Simulation summary

According to r²SCAN+D4, the (11-20) surface of Ga2AlBAs4 (space group R3m) (9.6 Å film) has an electron affinity of 4.30 eV. At the vdW-DF-cx level, the (10-10) surface plane of Y3NiIn5 (space group P-62m) (6.4 Å film) (remark: doubtful: it includes the strain energy of another functional's geometry) shows a surface formation energy of 1.25 J m⁻². According to r2SCAN meta-GGA, TaFeCo2As2 (space group Pmc2_1) has a calculated density of 10.46 g/cm^3, an average nearest-neighbor distance of 2.396 Å, an a of 3.689 Å, a unit-cell edge length b of 6.976 Å, a c of 6.225 Å and a mean interatomic distance between tantalum and its 15 nearest neighbouring atoms of 2.865 Å. According to r2SCAN meta-GGA, a neutral Ne interstitial in LiBaAlF6 (space group P312) (27-atom cell, from the pure elements) has a formation enthalpy of 0.45 eV. According to PBEsol+U, HoAu2 (space group I4/mmm) has a magnetization M of 1.35 μB per atom. According to WC, the (110) surface plane of MnAu2Zn (space group Fm-3m) (4.4 Å film) (remark: doubtful) has a spin polarization near the Fermi level of -29.81 %. According to r²SCAN+D3(BJ)-ATM, In3Al4P2As5 (space group Cm) has a directionally averaged hole effective mass (harmonic mean) of 0.256 m_e. According to DFT (PBEsol), Sn4Ge6S2TeSe7 (space group Pm) has an average volume per atom of 23.6 Å³ per atom. At the SG4 level, Sn substituting for Ga in BaAu2GaGe (space group Cmme) (1 in 6) shows a near-Fermi-level density of states (DOS, window half-width ≈ 0.4 eV) of 0.487 states/eV per atom. According to rVV10, the (10-10) surface plane of Mg5Cu (space group P-62m) (4.6 Å film) (remark: doubtful) has a near-Fermi-level density of states (DOS, window half-width ≈ 0.2 eV) of 0.510 states/eV per atom. At the DFT-LDA level, a neutral sulfur monovacancy (site 6 of 7) in ZrSn3S7Se (space group P1) (24-atom cell, from the pure elements) (remark: doubtful: it includes the strain energy of another functional's geometry) shows a formation enthalpy of 1.63 eV. At the HSE06+D3(BJ) level, a substitutional chlorine impurity at the selenium site (site 1 of 2) in Hf5S8Se2 (space group P3m1) (1 in 6) (remark: doubtful: the moment doesn't fit the electron count, so bands are partly filled on this k-mesh) shows a theoretical widest DOS gap near the Fermi level E_F of 0.901 eV, a theoretical energy gap between occupied and unoccupied states of 0.000 eV, a net spin magnetization integrated over the cell of 0.500 μB and a largest single-site spin moment (m_max) of 0.110 μB. As measured, undoped HfS1.6Se0.4 (alloy, P-3m1) has a band gap of 1.73 eV (300 K, optical absorption edge).